[PBEsol] CsRb3As4O8 in Pm: volume = 20.4 Å³/atom
[r2SCAN] RuCo5 (100) surface in C2/m, 12.2 Å slab: work function = 5.11 eV
[rev-vdW-DF2] Ge2Sc2S5 in P-3m1, sheet, 1 layer: ionization potential = 6.24 eV
[optB88-vdW] HfSSe in P3m1, neutral S vacancy, pure-element reservoirs, 27-atom supercell (remark: doubtful: it includes the strain energy of another functional's geometry): formation energy = 4.44 eV
[PBE] wurtzite InN in P63mc, C substituting for N, 25% C (remark: doubtful): net spin moment of the cell = 0.327 μB, largest spin moment on one atom = 0.143 μB
[PBEsol] ordered Ta0.5Nb0.5Te4 in P422: bulk modulus = 39 GPa
[PBEsol] ZnSnSb2 (001) surface in P-4m2, 9.4 Å slab: surface energy = 0.20 J/m2
[PBE+D3(BJ)] Hf2SnS6 in C2/m, nanosheet, 1 layer thick: hole mass (harmonic mean over directions) = 0.415 m_e
[revPBE+D3(BJ)] InSn in Pm-3m, Al substituting for In, 1/16 substitution (remark: doubtful): density of states within about 0.4 eV of the Fermi level = 0.428 states/eV per atom
[PBE] fcc Ir in Fm-3m, (001) surface, 7.7 Å film: work function = 5.58 eV [experiment: work function = 5.67 eV (fcc, single crystal, (001) face)]
[SevenNet-0 (machine-learned potential)] anti-CdI2-type Ta2C: formation energy = -0.63 eV/atom [experiment: formation enthalpy = -200.4 kJ/mol (powder, 298 K, torsion-effusion CO equilibrium pressures at 1740-1900 K)]
[PBE] RhCo (11-20) surface in R-3m, 6.6 Å slab: density of states within about 0.2 eV of the Fermi level = 1.346 states/eV per atom, spin polarisation near the Fermi level = -39.29 %, largest spin moment on one atom = 2.081 μB
[r²SCAN+D3(BJ)-ATM] theta-Al2O3 in C2/m, (100) surface, 5.8 Å film: electron affinity = 2.12 eV [experiment: Al2O3 (phase not stated): electron affinity = 1.92 eV]
[LAK] ordered Ta0.5Nb0.5P in Pc: formation energy = -1.00 eV/atom
[r2SCAN] PbFI, nanosheet, biaxial strain ε∥ = +1.5%: ionization potential = 6.95 eV
[SCAN] Be3La2As2P2 in Amm2: density of states within about 0.4 eV of the Fermi level = 0.189 states/eV per atom
[PBE] Al3N2P in P3m1, neutral Al vacancy (site 6 of 6), cell size N_atoms = 36: density of states within about 0.4 eV of the Fermi level = 0.094 states/eV per atom
[optB88-vdW] delafossite CuGaO2 in R-3m, (11-20) surface, 5.9 Å film (remark: doubtful: it includes the strain energy of another functional's geometry): surface energy = 1.16 J/m2
[LDA] PbMnCl2I2 in P2/m, nanosheet, 2-layer slab: largest spin moment on one atom = 4.277 μB
[PBEsol] HgZn4As3 in P4/mmm, neutral As antisite on the Hg site, cell size N_atoms = 32: mean outward shift of the defect site's first shell of neighbours = -0.346 Å, largest shift of a host atom = 0.612 Å
[HSE06] Li5NCl2 (11-20) surface in R-3m, 9.0 Å slab: electron affinity = 1.61 eV
[PET-MAD-S 1.6 (machine-learned potential)] ZrWS3Se in P3m1, neutral W vacancy, 24-atom cell, from the pure elements (remark: doubtful: it includes the strain energy of another functional's geometry): formation energy = 4.92 eV
[r2SCAN] ScTaO4 (010) surface in P-1, 10.2 Å slab: ionization potential = 3.79 eV
[PBE] Sc2CSe (11-20) surface in P3m1, 5.7 Å slab: surface energy = 0.70 J/m2
[rev-vdW-DF2] TiPt2Se6 in P-3m1, neutral Se vacancy (site 1 of 3), pure-element reservoirs, 36-atom supercell (remark: doubtful: it includes the strain energy of another functional's geometry): formation energy = 1.86 eV
[PBE] LiFeP (100) surface in P4/nmm, 5.5 Å slab (remark: doubtful): calculated band gap = 0.00 eV
[LAK] SnSSe in Cm (remark: doubtful): calculated widest gap near the Fermi level = 1.333 eV, calculated gap between filled and empty levels = 1.333 eV [experiment: SnSSe (alloy, P-3m1): band gap = 1.59 eV (nanostructure, diffuse reflectance)]
[PBEsol] HfPtSi2 (100) surface in Pmn2_1, 8.2 Å slab (remark: doubtful: it includes the strain energy of another functional's geometry): surface energy = 1.37 J/m2
[PBEsol] TiZn, (110)-oriented slab, thickness of about 9 Å, with substitution of the outermost Zn by Ni: mean distance to the nearest neighbour = 2.513 Å, height between the outermost atoms = 6.564 Å, distance from a replaced site to the nearest atom of the rest of the film = 2.373 Å
[PBEsol] MoP2 (100) surface in C2/m, 3.7 Å slab: work function = 4.68 eV
[r2SCAN] hcp Sr in P63/mmc, (10-10) surface, 7.2 Å film: work function = 2.56 eV [experiment: Sr (Fm-3m): work function = 2.74 eV (approximate, photoelectric threshold)]
[PBEsol] Cu2Sb-type MnAlGe in P4/nmm, Co substituting for Mn, 25% Co substitution: density of states within about 0.4 eV of the Fermi level = 0.513 states/eV per atom, spin polarisation near the Fermi level = -29.79 %, net spin moment of the cell = 4.292 μB, largest spin moment on one atom = 1.702 μB